Calculations on NiCo2(AsO4)2 [C2/m] with r2SCAN+U yield a total magnetic moment per atom of 0.00 μB per atom.

With Boltzmann equation in PET-MAD, on a structure that the potential relaxed and DFT didn't, we obtain for O₁₃PbSi₃Y₄ [P6₃, hexagonal] (temperature: 300) an off-diagonal share of the lattice thermal conductivity at 300 K in an MLIP-based BTE calculation of 53.57 %, a MLIP-BTE ratio of four-phonon to total scattering for heat-conducting modes at T = 300 K of 8.3 %, a MFP below which phonons contribute 50% of κ_lat at 300 K (ML potential, BTE) of 2.6 nm, an aa component of the lattice thermal conductivity tensor at 300 K (phonon Boltzmann equation, ML interatomic potential) of 1.04 W/(m·K), a κL along b at 300 K (BTE, MLIP) of 1.04 W/(m·K) and a lattice thermal conductivity along the c axis at 300 K (BTE, MLIP) of 1.51 W/(m·K).

With r2SCAN meta-GGA, we obtain for Cu₂In₂MgS₅ [Cm, monoclinic] a formation energy of -0.82 eV per atom.

Calculations on Bi₂O₅Ti [Cmc2₁, orthorhombic] with r2SCAN meta-GGA yield an incompressibility of 39 GPa.

Calculations on AsMgPSn [R3m, rhombohedral] with r2SCAN meta-GGA yield a formation energy of -0.23 eV per atom.

With r2SCAN, for the best-conducting or the mean polarisation, we obtain for Ba8O7 [R-3m] a lowest plasmon excitation energy (polarization-averaged or polarized along the best-conducting direction) of 1.41 eV.

Calculations on Cu₃H₃Pd₄ [R3, rhombohedral] with r2SCAN+rVV10 yield a computed electronic band gap of 0.00 eV.

Calculations on GaSbTe [Pnma, orthorhombic] (temperature: 900, bands: hse06, carriers: holes, doping: 19) with perturbation theory (r2SCAN) yield an ε∞ (AMSET input) of 9.3.

With r2SCAN+DMFT at 600 K with no U on the anions, paramagnetic, from the conductivity under 0.5 eV, we obtain for N₅NbSc₄ [I4/m, tetragonal] (double counting: following, bands: r2scan, kelvin: 600, wavelength: 633) a plasma energy ħω_p from σ1(ω) below 0.5 eV in dynamical mean-field theory of 4.74 eV.

With r2SCAN meta-GGA, we obtain for Sb₁₀SiZn₁₁ [P1, triclinic] a shear modulus of 36 GPa and a Young's modulus of elasticity of 89 GPa.

With anisotropic Eliashberg theory in r2SCAN, we obtain for BiHg₄Ra₈Sn₃ [Pm-3m, cubic] a superconducting transition temperature from anisotropic Eliashberg theory with the r2SCAN functional of 0.0 K.

Calculations on MnCr2O6 [P42/mnm] with r2SCAN meta-GGA yield a highest magnetic moment on any atom of 2.57 μB, a saturation magnetization of 0.97 T, a Fermi-level spin polarization magnitude of 100 % and an energy gain of the FM state over the most stable alternative spin configuration of 14 meV per magnetic atom.

With r2SCAN meta-GGA, we obtain for BCo₃O₆ [Pnma, orthorhombic] a total magnetic moment per atom of 0.00 μB per atom.

With HSE06 hybrid DFT, we obtain for FeRuSi₂ [P2₁, monoclinic] a computed electronic band gap of 0.27 eV.

Measurements on Fe4O5 (Cmcm) find a volume of 9.94 Å³/atom (diffraction). With r2SCANh, we obtain for Fe₄O₅ [Cmcm, orthorhombic] a volume per atom of 9.8 Å^3/atom.

With r2SCAN meta-GGA, we obtain for Sc2WB6 [R-3m] a minimum over directions of the r2SCAN phonon-limited resistivity ρ at 300 K of 10.39 uOhm cm, a resistivity anisotropy ρ_max/ρ_min (r2SCAN) of 1.23, a ρph(77 K) from Ziman's formula with r2SCAN of 0.97 uOhm cm, a r2SCAN relative temperature coefficient of the electron-phonon resistivity, d(ln ρ)/dT, at 300 K of 0.480 % per K, an electron transport lifetime τtr at 300 K (Drude model, r2SCAN) of 48.6 fs and a r2SCAN plasma frequency of 2.91 eV.

With r2SCAN meta-GGA, we obtain for TiW [Fd-3m] (remark: with spin-orbit coupling) a ΔE vs. competing phases of 41 meV/atom.

With rev-vdW-DF2, we obtain for ErITe [Pmmn, orthorhombic] a formation energy of -1.39 eV per atom.

Calculations on (B3P4H16)(BF4) [P1] with r2SCAN+rVV10 yield a volume per atom of 10.5 Å^3/atom.

Calculations on BeCs₄Sn₂Te₈Zn [Cc, monoclinic] with r2SCAN meta-GGA yield a total magnetic moment per atom of 0.00 μB per atom.

With r2SCAN+rVV10, we obtain for Pb₂Se₅ [P2₁2₁2, orthorhombic] an incompressibility of 23 GPa.

Calculations on LiSe₂Ta [R3m, rhombohedral] (temperature: 300) with Boltzmann equation in PET-MAD, on a structure that the potential relaxed and DFT didn't yield an average κL at 300 K (MLIP, BTE) of 5.38 W/(m·K), a largest principal value of the lattice thermal conductivity tensor at 300 K (machine learning interatomic potential, phonon BTE) of 6.99 W/(m·K), a smallest principal value of the MLIP-based BTE lattice thermal conductivity tensor at 300 K of 2.17 W/(m·K), an anisotropy factor κ_lat(max)/κ_lat(min) at T = 300 K from the BTE with MLIP force constants of 3.22, a κL,avg (300 K, isotopically pure, BTE, MLIP) of 5.51 W/(m·K) and a mode-averaged relative phonon linewidth ⟨Γ/ω⟩ (MLFF + BTE, 300 K) of 2.57 %.

Calculations on KNa3Ta4Si8O28 [P1] with r2SCAN meta-GGA yield a mass per unit volume of 4.15 g/cc, a ΔE vs. competing phases of 21 meV/atom and a crystal binding energy relative to isolated atoms of 6.44 eV per atom.

With r2SCAN meta-GGA, we obtain for Rb2BrCl5 [P21/m] an incompressibility of 12 GPa.

With DD-r2SCANH with spin-orbit coupling, we obtain for ordered Sn₀.₅Ge₀.₅O₂ [I4₁md, tetragonal] an excess of the smallest direct bandgap over the fundamental bandgap at the DD-r2SCANH level of 0.00 eV.

Calculations on CuMo₂O₇ [C2, monoclinic] with r2SCAN meta-GGA yield a volume per atom of 13.3 Å^3/atom.

With r2SCAN meta-GGA, we obtain for Li12B4O3N [R3m] (no spin) a mass per unit volume of 1.65 g/cc, a crystal binding energy relative to isolated atoms of 3.77 eV per atom and an electronic DOS g(EF) of 0.167 per eV per atom.

Calculations on a Ga₂HgP₄Si(110) slab [I-42m, tetragonal] with r2SCAN meta-GGA yield a specific surface energy of 0.81 J m⁻².

With r2SCAN meta-GGA, we obtain for chalcopyrite ZnSnP2 [I-42d] a largest eigenvalue of κ_lat (r2SCAN, phonon BTE, T = 300 K) of 38.88 W/(m·K).

With optB86b-vdW, we obtain for BaMg3BiSb2Te [P-3m1] a formation energy of -0.69 eV per atom.

In the lab, HfTe5 (Cmcm) shows a volume of 32.95 Å³/atom (diffraction). Calculations on HfTe5 [Cmcm] with r2SCAN+D4 yield a volume per atom of 34.1 Å^3/atom.

Calculations on Ti5Si3C [P63/mcm] with r2SCAN meta-GGA yield a mass per unit volume of 4.50 g/cc, a ΔE vs. competing phases of -9 meV/atom, a crystal binding energy relative to isolated atoms of 5.87 eV per atom and an electronic DOS g(EF) of 0.56 per eV per atom.